Compound, Symmetry, Case, Method, Remark, Largest single-site spin moment (m_max) [μB], measured
Nb3VO8, Cmmm, -, DFT (PBEsol), "not the ground state; doubtful: differences from other cells or methods may come from unequal k-meshes, smearings or other settings", 1.435, -
Eu2NiGa10, "I4/mmm, no. 139", -, PBE+U, -, 6.730, -
KSbCrO4, "R-3, no. 148", -, DFT (r2SCAN), -, 2.870, -
SrMnO3, C2221, -, AM05, not the ground state, 2.346, "ordered moment = 2.27 μB (4-layer polytype, for Mn, neutron powder diffraction)"
NiBr2, -, sheet, DFT (PBEsol), -, 1.334, -
Sr2TiMnO6, "P4/mmm, no. 123", -, LAK, not the ground state, 2.705, -
SrCr3O6, C2/m, -, DFT (r2SCAN), -, 2.810, -
Eu2CrMnSb4, "Imm2, no. 44", -, DFT (r2SCAN), -, 6.807, -